Computed values

| Compound | Space group | Functional | Cell volume per atom [Å3/atom] | experiment |
|---|---|---|---|---|
| triclinic CaAs3 (calcium arsenide) | P-1, triclinic | r²SCAN+rVV10 | 22.9 | volume = 22.86 Å³/atom (diffraction) |
| monoclinic Cd2Hg2TeSe3 | C2, monoclinic | r²SCAN+rVV10 | 30.1 | - |
| monoclinic NbV3O8 (niobium vanadium oxide) | Cm, monoclinic | r2SCAN meta-GGA | 12.1 | - |
| orthorhombic CaCo2Ga3 intermetallic | Cmcm, orthorhombic | r2SCAN meta-GGA | 16.4 | - |
| hexagonal ScRhGe (scandium rhodium germanide) | P-62m, hexagonal | r²SCAN+rVV10 | 16.2 | - |
| hexagonal V5Si3N | P63/mcm, hexagonal | r2SCAN meta-GGA | 11.8 | - |
| tetragonal InTlSe2 | - | r²SCAN+rVV10 | 27.9 | volume = 27.90 Å³/atom (diffraction) |
| orthorhombic Al2SrSiO3N2 | P212121, orthorhombic | r2SCAN meta-GGA | 12.5 | - |
| tetragonal LiLaAlGe2 (lithium lanthanum aluminum germanide) | I-4m2, tetragonal | r2SCAN meta-GGA | 20.2 | - |
| monoclinic Na2CuF4 (sodium copper fluoride) | P21/c, monoclinic | r²SCAN+U | 12.0 | volume = 12.26 Å³/atom (diffraction) |
| tetragonal ScAu8 intermetallic | I4/mmm, tetragonal | r2SCAN meta-GGA | 17.8 | - |
| monoclinic Pb6S5 (lead sulfide) | C2/m, monoclinic | r²SCAN+rVV10 | 27.3 | - |
| nickeline (NiAs) | - | r²SCAN+rVV10 | 13.9 | volume = 14.07 Å³/atom (diffraction) |
| Ca5SeS4 | I4/mmm | r2SCAN meta-GGA | 23.7 | - |
| monoclinic TiTa2C2 (titanium tantalum carbide) | C2/c, monoclinic | r2SCAN meta-GGA | 12.7 | - |
| gamma′-AlNi3 | - | revTPSS | 10.8 | - |
| tetragonal ScNi4As2 (scandium nickel arsenide) | P42/mnm, tetragonal | r2SCAN meta-GGA | 13.2 | - |
| beta-V2Mn2O7 | - | HSE06 hybrid DFT | 12.9 | volume = 12.85 Å³/atom (diffraction) |
| β-Li3PO4 | Pmn21 | r2SCAN meta-GGA | 9.6 | volume = 9.72 Å³/atom (diffraction) |
| hexagonal LiRh intermetallic | P-6m2, hexagonal | r2SCAN meta-GGA | 13.2 | - |
| cubic Hf2NbAl intermetallic | Fm-3m, cubic | r2SCAN meta-GGA | 19.4 | - |
| Cu2CdSiTeS3 | Cm | r2SCAN meta-GGA | 21.1 | - |
| Sc7Ge2Te2 | Imm2 | DFT (PBEsol) | 21.6 | - |
| orthorhombic NbRuSi (niobium ruthenium silicide) | Ima2, orthorhombic | r2SCAN meta-GGA | 14.6 | - |